Simulation summary

When fluorite-type CoSi2 (Fm-3m) is calculated with r²SCAN, the atomic volume is 12.5 Å³/atom. Experimentally, it has a volume of 12.87 Å³/atom (diffraction).

When monoclinic CePO4 is calculated with GGA-PBEsol, the modulus of elasticity in shear (isotropic) is 53.3 GPa, the effective isotropic Young modulus Y is 139 GPa, the Poisson's ratio (polycrystalline average) is 0.300, the elastic stiffness constant C11 is 253 GPa, the elastic stiffness constant C12 is 72.1 GPa and the elastic stiffness constant C13 is 71.1 GPa. When it is measured, the shear modulus is 58 GPa (polycrystal) and the Young's modulus is 150 GPa (polycrystal).

When rock-salt UO is calculated with optB86b-vdW, the local spin moment on U is 1.52 μ_B.

When CaTi2O4-type MgCr2O4 is calculated with BLYP, the ΔHf is -2.28 eV per atom. When MgCr2O4 (Fd-3m) is measured, the formation enthalpy is -1784.1 kJ/mol (298 K).

We ran HSEsol on ZrAu2 (I4/mmm) (remark: in its own antiferromagnetic order) and found that its net magnetic moment μ is 0.00 μB/atom.

When hexagonal FeGe is calculated with rev-vdW-DF2, the atomic volume is 14.2 Å³/atom. In the lab, FeGe (P213) shows a volume of 12.89 Å³/atom (diffraction).

We ran AM05 on alpha-BiTaO4 and found that its theoretical VBM–CBM gap is 3.08 eV. As measured, BiTaO4 (phase not stated) has a band gap of 2.6 eV.

When NaSb (P21/c) is calculated with PBE+D3, the length of lattice vector a is 6.598 Å, the b-axis length is 6.283 Å, the c is 12.143 Å and the angle β between lattice vectors a and c is 116.70 degrees. In experiments on it, a = 6.8, b = 6.34, c = 12.48 Å (experimental cell quoted from Crystal Structures 1, on the paper's own axes).

When Cs2In2(Te4O10)(TeO3)2 (P-1) is calculated with AM05, the theoretical VBM–CBM gap is 3.04 eV.

We ran r²SCAN on RbCaF3 (Pm-3m) and found that its modulus of elasticity in shear (isotropic) is 29.7 GPa, its effective isotropic Young modulus Y is 75.6 GPa, its Poisson's ratio (polycrystalline average) is 0.271, its elastic stiffness constant C11 is 121 GPa, its elastic stiffness constant C12 is 22.1 GPa and its elastic stiffness constant C13 is 22.1 GPa. Experimentally, it has a shear modulus of 27.28 GPa (perovskite, 298 K, Hill average of measured single-crystal constants, ultrasonic pulse) and a Poisson's ratio of 0.27 (cubic perovskite, 298 K, Hill average of measured single-crystal elastic constants, ultrasonic pulse).

When defect chalcopyrite HgGa2Se4 (I-4) is calculated with r²SCAN, the ΔHf is -0.60 eV per atom.

When FeB-type ZrSi is calculated with rVV10, the length of lattice vector a is 7.052 Å, the b-axis length is 3.814 Å and the c is 5.340 Å. Experiment gives it a = 6.968, b = 3.778, c = 5.291 Å (diffraction, on the paper's own axes).

We ran GGA-PBEsol on tetragonal SrMoO4 (remark: of the electrons alone, at long wavelengths) and found that its index of refraction is 1.94 and its n_max − n_min is 0.00743. When SrMoO4 (I41/a) is measured, the refractive index is 1.94 (scheelite, single crystal).

When YCd4O(BO3)3 (Cm) is calculated with rVV10, the length of lattice vector a is 8.009 Å, the b-axis length is 15.921 Å, the c is 3.526 Å and the angle β between lattice vectors a and c is 99.89 degrees.

We ran r2SCANh on YCo3B2 (P6/mmm) and found that its local spin moment on Co is 0.98 μ_B.

We ran r2SCANh on AuBe5-type ZrNi5 (F-43m) and found that its atomic volume is 12.3 Å³/atom.

We ran r2SCAN with independent particles and G0W0's gap on rock-salt CaO (using the r²SCAN-relaxed structure) and found that its ε∞ is 3.09. Experimentally, it has an electronic permittivity of 3.28 (square of refractive index, labelled sodium D line).

When CsTmZnTe3 (Cmcm) is calculated with HSE06+D3, the atomic volume is 33.1 Å³/atom. When CsTmZnTe3 (Cmcm) is measured, the volume is 34.86 Å³/atom (153 K, diffraction).

We ran revPBE+D3 on Li2GeO3 (Cmc21) and found that its atomic volume is 10.5 Å³/atom. In experiments on it, the volume is 10.66 Å³/atom (diffraction).

We ran r²SCAN on monoclinic HfO2 and found that its length of lattice vector a is 5.110 Å, its b-axis length is 5.179 Å, its c is 5.286 Å and its angle β between lattice vectors a and c is 99.55 degrees. Experimentally, HfO2 (P21/c) has a = 5.117, b = 5.175, c = 5.291 Å (on the paper's own axes).

We ran RPBE on macedonite (PbTiO3) (remark: it relaxed far from the starting structure) and found that its length of lattice vector a is 3.867 Å and its c is 5.016 Å. In experiments on it, a = 3.904, c = 4.15 Å (tetragonal perovskite, 298 K).

We ran B3LYP on CdGeP2 chalcopyrite and found that its ε∞ is 10.4. When CdGeP2 (I-42d) is measured, the electronic permittivity is 9.85 (chalcopyrite).

We ran LDA on BaB6 (Pm-3m) and found that its ΔHf is -0.45 eV per atom. Measurements on BaB6 (Pm-3m) find a formation enthalpy of -79.6 kcal/mol (298 K).

When eta-Ti4Ni2O is calculated with B3LYP, the net magnetic moment μ is 0.52 μB/atom.

When niggliite (PtSn) is calculated with LAK, the ΔHf is -0.48 eV per atom. In the lab, PtSn (P63/mmc) shows a formation enthalpy of -117 kJ/mol (NiAs type, 298 K).

We ran HSEsol on gamma′-Ni3Al (Pm-3m) and found that its local spin moment on Ni is 0.55 μ_B. Experimentally, it has an ordered moment of 0.075 μB (cubic Cu3Au type (L1_2), for Ni, magnetisation).

We ran SCAN on Cd4As2Br3 (Pa-3) and found that its ΔHf is -0.60 eV per atom.

We ran AM05 on Ta4AlC3 MAX phase and found that its length of lattice vector a is 3.070 Å and its c is 24.498 Å. Experiment gives it a = 3.08, c = 23.7 Å (MAX phase).

We ran r2SCANh on melonite (NiTe2) and found that its ΔHf is -0.25 eV per atom. When NiTe2 (P-3m1) is measured, the formation enthalpy is -21 kcal/mol (298 K).

When orthorhombic PdSe2 (Pbca) is calculated with r2SCAN+rVV10 (remark: without LO-TO splitting), the ω_max(Γ) is 267 cm⁻¹. In the lab, it shows a highest zone-centre phonon of 271.5 cm⁻¹ (orthorhombic puckered pentagonal layered, 300 K, Raman).

We ran G0W0 from HSE06 on AgAsSe2 (R-3m) (using the r²SCAN-relaxed structure) and found that its theoretical min. direct gap is 1.11 eV. In experiments on AgAsSe2 (rocksalt (B1), Fm-3m), the band gap is 0.9 eV.

We ran r2SCAN+D4 on KTP-type TlTiO(PO4) and found that its static εr is 27.4.